We ran rigid-ion Morse (force field) on BaSr2MgGe2O8 in P-3m1 (-3% biaxial strain in the (0001) plane) and found that its mean atomic volume is 13.7 Å³/atom.
When Co₄Pd₃Ni in Amm2 ((001) in-plane biaxial strain of -1%) is calculated with WC, the net magnetization is 1.09 μB per atom.
When TiMo₂ReS₈ in P3m1 ((0001) in-plane biaxial strain of +3%) is calculated with WC, the largest atomic spin magnetic moment is 0.001 μ_B.
We ran rev-vdW-DF2 on Sn3GeO4 in C2/m and found that its formation energy per atom is -1.38 eV atom⁻¹.
When Ge2SbGaTe5 in P3m1 is calculated with rev-vdW-DF2, the unit-cell parameter a is 4.198 Å, the unit-cell parameter c is 16.82 Å, the ρ is 6.306 g cm⁻³ and the average distance from each atom to its closest neighbor is 2.927 Å.
We ran DFT (r2SCAN) on AgAl₂NbCo₈ in P3m1 (remark: doubtful: it includes the strain energy of another functional's geometry) and found that its formation energy per atom is -0.05 eV atom⁻¹.
In experiments on unstrained Ba2ZrTiO6 (alloy, Pm-3m), the band gap is 3.3 eV (diffuse reflectance). When Ba2ZrTiO6 in Fm-3m (+2% biaxial strain in the (001) plane, other dimensions held) is calculated with DFT-PBEsol, the calculated band gap is 2.24 eV.
When In2GaAlAs2P2 in Pmm2 (+3% shear strain between [100] and [010]) is calculated with PBE+D3(BJ), the effective mass of electrons is 0.09 m0.
When InBAsSb in R3m is calculated with PET-MAD-S 1.6 (machine-learned potential), the C44 is 37.67 GPa, the Poisson's ratio ν_H in the Hill approximation is 0.239, the Vickers hardness (empirical model) is 6.315 GPa, the polycrystalline longitudinal sound velocity is 4.577 km/s, the transverse wave speed c_T in a polycrystalline solid is 2.681 km/s and the Debye temperature Θ_D from the average sound velocity is 311.2 K.
When Ba₂TiRuO₆ in P4/mmm is calculated with DFT-PBE, the formation energy per atom is -2.43 eV atom⁻¹.
We ran PET-OMAD-S (machine-learned potential) on WC-type VN in P6̄m2 and found that its C44 is 244.7 GPa.
We ran GFN1-xTB (tight binding) on GeSi₂ in I4̄m2 ((001) plane strained biaxially by +1%, remaining dimensions unchanged) and found that its strain energy is 2.476 meV/atom and its mean biaxial stress (tension positive) is 1.686 GPa.
When Fe₃Co₂ in I4/mmm ((001) in-plane biaxial strain of +0.75%) is calculated with DFT-PBEsol, the net magnetization is 2.27 μB per atom.
We ran revTPSS on Ge₃Si₇ in Imm2 ((001) in-plane biaxial strain of +3%) (remark: doubtful: the gap is so narrow that the bands may be crossed or inverted) and found that its calculated minimum direct band gap is 0.478 eV.
When a freestanding sheet of SnSb₂Te₄ is calculated with DFT (r2SCAN), the effective mass of electrons is 0.11 m0.
We ran DFT-PBE on ScInGa2O6 in R3 (+3% biaxial strain in the (0001) plane, other dimensions held) and found that its average distance from each atom to its closest neighbor is 2.022 Å, its minimum first-shell distance around Ga is 1.984 Å and its d_max from Ga to its first coordination shell is 2.236 Å.
We ran DFT (r2SCAN) on Ru2TiAl3 in Pmmm and found that its calculated band gap is 0.00 eV.
We ran r²SCAN+rVV10 on HfZrSe₄ in C2/m ((100) in-plane biaxial strain of +1%) and found that its mean atomic volume is 25.8 Å³/atom.
We ran PBE+D3(BJ) on Na2GeSnO4 in P-6m2 (remark: doubtful: it includes the strain energy of another functional's geometry) and found that its formation energy per atom is -1.35 eV atom⁻¹.
We ran MACE-MPA-0 (machine-learned potential) on Pb₂HfTiO₆ in P4/mmm and found that its C44 is 79.88 GPa.
Experimentally, RbCdF3 (Pm-3m) has a shear modulus of 25.7 GPa (cubic perovskite, 298 K, Hill average of single-crystal elastic constants, ultrasonic pulse), a C11 of 109.6 GPa, a C12 of 37.3 GPa and a C44 of 20.4 GPa. We ran DFT (r2SCAN) on cubic RbCdF3 in Pm-3m and found that its isotropic shear modulus μ (Hill approximation) is 26.42 GPa, its aggregate Young's modulus Y (VRH) is 69.89 GPa, its C11 is 124.8 GPa, its C12 is 36.21 GPa, its C44 is 18.43 GPa and its maximum zone-centre phonon frequency ω_max of the modelled cell is 509.3 cm^-1.
We ran DFT-PBEsol on AgP₂ in P2₁/c ((001) in-plane biaxial strain of -1%) (remark: doubtful: the k-points may have missed a band edge, or a crossing of bands) and found that its calculated band gap is 0.70 eV.
When Ga3Sb2As in P3m1 (+0.75% biaxial strain in the (0001) plane) is calculated with MACE-MPA-0 (machine-learned potential), the mean atomic volume is 28.1 Å³/atom.
We ran r²SCAN+rVV10 on Ge₄STe₃ in Pm ((010) in-plane biaxial strain of +4.5%) (remark: doubtful: the cells may differ in a second way, such as a distortion that only some of them made, so their differences needn't come from the stated change) and found that its calculated band gap is 0.37 eV.